1. orthorhombic Hf₂SnGeO₈ [Pmmm]: SCAN calculated widest gap near the Fermi level 2.145 eV, calculated gap between filled and empty levels 2.145 eV
2. tetragonal B₂CS [I4̄2d]: PBE0 calculated widest gap near the Fermi level 2.907 eV, calculated gap between filled and empty levels 2.907 eV
3. α-cesium tetraiodocadmate [P2₁/m]: HSE06 calculated widest gap near the Fermi level 3.881 eV, calculated gap between filled and empty levels 3.881 eV
4. orthorhombic silica (SiO₂) [P2₁2₁2₁], Au_Si defect (site 2 of 2), 1/16 substitution: HSE06 calculated widest gap near the Fermi level 3.315 eV, calculated gap between filled and empty levels 1.269 eV, net spin moment of the cell 1 μB, largest spin moment on one atom 0.307 μB [experiment: undoped SiO2 (amorphous, fused silica): band gap = 9.0 eV (298 K)]
5. orthorhombic In₂GaN₃ [C222₁], Gaᵢ⁰ defect, 24-atom simulation cell: r2SCAN+D3(BJ) calculated widest gap near the Fermi level 0.210 eV, calculated gap between filled and empty levels 0.000 eV
6. rutile GeO2 [P42/mnm]: HSE06 calculated widest gap near the Fermi level 3.823 eV, calculated gap between filled and empty levels 3.823 eV [experiment: band gap = 4.68 eV (rutile)]
7. 8H-silicon carbide, Fe_Si defect (site 1 of 4), 3.12% Fe substitution: HSE06 calculated widest gap near the Fermi level 2.431 eV, calculated gap between filled and empty levels 2.431 eV [experiment: undoped SiC (8H, P63mc): band gap = 2.86 eV (indirect, exciton gap)]
8. monoclinic WMoSTe₃ [Cm], I_Te defect (site 1 of 3), 1/12 substitution: HSE06 (remark: doubtful) calculated widest gap near the Fermi level 0.605 eV
9. monoclinic In₃Ga₂Al₃P₈ [Pm]: TASK calculated widest gap near the Fermi level 2.075 eV, calculated gap between filled and empty levels 2.075 eV
10. tetragonal Ca₄GeSe₅ [I4], Fᵢ⁰ defect, 30-atom simulation cell: HSE06 calculated widest gap near the Fermi level 1.829 eV, calculated gap between filled and empty levels 0.619 eV, net spin moment of the cell 1 μB, largest spin moment on one atom 0.172 μB
11. monoclinic hafnium trisulfide (HfS₃) [P2₁/m], Te_Hf defect, 25% Te substitution: HSE06+D3 (remark: doubtful: the cells may differ in a second way, such as a distortion that only some of them made, so their differences needn't come from the stated change) calculated widest gap near the Fermi level 1.726 eV, calculated gap between filled and empty levels 1.726 eV [experiment: undoped HfS3 (monoclinic P2_1/m, P21/m): band gap = 2.45 eV (single crystal, UV-VIS absorption)]
12. SrGe2As2, neutral Sr vacancy in a sheet, 35-atom cell: mBEEF calculated widest gap near the Fermi level 0.771 eV, calculated gap between filled and empty levels 0.000 eV
13. monoclinic Li₃LaAt₆ [C2]: PBEsol calculated widest gap near the Fermi level 2.710 eV, calculated gap between filled and empty levels 2.710 eV
14. Li2BF5 [I41/amd]: HSE06 calculated widest gap near the Fermi level 10.09 eV, calculated gap between filled and empty levels 10.09 eV
15. orthorhombic Cs₂AuAs [Cmcm], Vac_Au⁰ defect, 32-atom simulation cell: DD-RSH-CAM calculated widest gap near the Fermi level 0.873 eV, largest spin moment on one atom 0.228 μB
16. orthorhombic tellurium dioxide (TeO₂) [P2₁2₁2₁], Ni_Te defect, 12.5% Ni substitution: B3LYP calculated widest gap near the Fermi level 3.158 eV, calculated gap between filled and empty levels 3.158 eV, net spin moment of the cell 2 μB, largest spin moment on one atom 1.701 μB [experiment: undoped TeO2 (P41212): band gap = 3.58 eV (powder, 295 K, diffuse reflectance)]